Calculated properties

| Compound | Space group | Case | observed | Theory | Remark | Volume [Å³/atom] |
|---|---|---|---|---|---|---|
| hexagonal ScH₃O₃ | P6₃/m, #176 | - | - | DFT (PBE) | - | 8.3 |
| hexagonal ordered Ge₀.₅Si₀.₅O₂ | P6₃mc, #186 | at a pressure of 5 GPa | - | PET-OMAD-S (machine-learned potential) | - | 18.3 |
| CeTi2Ga2Sb | P4mm | at 2 GPa | - | DFT (PBE) | - | 21.0 |
| rhombohedral Bi₃Se₄ | R3̄m, #166 | uniaxial [11̄00] strain of -0.8% | unstrained Bi3Se4 (R-3m): volume = 29.67 Å³/atom (diffraction) | DFT (LDA) | - | 27.4 |
| β-MoSi2 | P6222 | - | MoSi2 (I4/mmm): volume = 13.42 Å³/atom (diffraction) | DFT (PBE) | - | 13.5 |
| orthorhombic AlB₃As₄ | Imm2, #44 | at a pressure of 4.5 GPa | - | DFT (LDA) | - | 14.7 |
| Cu2O | Pn-3m | - | volume = 12.97 Å³/atom (diffraction) | PBE+D3(BJ) | - | 13.1 |
| MoSSe | P3m1 | - | - | GFN1-xTB (tight binding) | doubtful: it relaxed to a cell whose proportions differ from the given one's by over 8% | 19.0 |
| cubic Pb₃Ca | Pm3̄m, #221 | - | volume = 29.25 Å³/atom (diffraction) | vdW-DF-cx | - | 29.5 |
| tetragonal Pb₂AgCsI₆ | P4/mmm, #123 | - | - | PET-OMAD-S (machine-learned potential) | - | 46.5 |
| NaLaTiO4 | I4mm | - | - | SevenNet-l3i5 (machine-learned potential) | - | 13.2 |
| 1T-TiSe₂ | - | at a pressure of 3 GPa | TiSe2 (P-3m1) at ambient pressure: volume = 21.60 Å³/atom (diffraction) | DFT (LDA) | - | 18.8 |
| Cr6RuCoN2 | P4/mmm | - | - | DFT (PBE) | - | 10.8 |
| rhombohedral Al₂O₃ | R3m, #160 | - | Al2O3 (R-3c): volume = 8.47 Å³/atom (diffraction) | r2SCAN+SOC | - | 9.0 |
| thortveitite-type Mg₂As₂O₇ | - | +1% (001) biaxial strain | unstrained Mg2As2O7 (C2/m): volume = 11.77 Å³/atom (diffraction) | DFT (PBEsol) | - | 12.2 |
| Rb4TiPtF12 | P-3m1 | - | - | PET-MAD-S 1.6+D3(BJ) (machine-learned potential) | - | 15.7 |
| rhombohedral ordered PbS₀.₅Se₀.₅ | R3̄m, #166 | at a pressure of 1 GPa | - | MACE-MPA-0 (machine-learned potential) | - | 28.1 |
| tetragonal GeSi₅ | I4̄m2, #119 | -0.75% (001) biaxial strain | - | Tersoff (force field) | - | 20.3 |
| tetragonal Co₆PtFe | P4/mmm, #123 | - | - | RPBE | - | 12.1 |
| orthorhombic SrSi₆N₈ | Imm2, #44 | uniaxial [001] strain of -3% | unstrained SrSi6N8 (Imm2): volume = 11.64 Å³/atom (diffraction) | PET-OMat-S (machine-learned potential) | - | 11.8 |
| alpha-Fe | - | - | volume = 11.78 Å³/atom (diffraction) | PW91 | - | 11.3 |
| Hf2GeSiTe2 | P-4m2 | - | - | DFT (PBEsol) | - | 21.0 |
| trigonal ZnMg₂O₃ | P3̄m1, #164 | +2% (0001) biaxial strain | - | PET-OMAD-S (machine-learned potential) | - | 11.4 |
| cubic PtGe | F4̄3m, #216 | - | PtGe (Pnma): volume = 16.08 Å³/atom (diffraction) | PET-OMAD-S (machine-learned potential) | - | 21.3 |
| tetragonal ZrZn₄P₂As₂ | P4/mmm, #123 | - | - | MACE-MPA-0 (machine-learned potential) | - | 20.2 |
| orthorhombic AlInYN₃ | Imm2, #44 | - | - | MACE-MPA-0 (machine-learned potential) | - | 12.2 |
| tetragonal Ru₂HoGe₂ | I4/mmm, #139 | - | - | PET-OMat-S (machine-learned potential) | - | 17.8 |
| SbNiO3 | P4mm | - | - | DFT (PBE) | - | 11.5 |
| rhombohedral ordered ZnSn₀.₅Si₀.₅O₃ | R3, #146 | +2% (112̄0) biaxial strain | - | DFT (LDA) | - | 9.9 |
| CdSnSSe | P4/mmm | at 1 GPa | - | DFT (PBE) | - | 23.8 |
| orthorhombic SnPb | F222, #22 | - | - | PET-MAD-S 1.6 (machine-learned potential) | - | 30.1 |
| trigonal ordered CdS₀.₅Se₀.₅ | P3m1, #156 | - | - | PBEsol+U | - | 26.5 |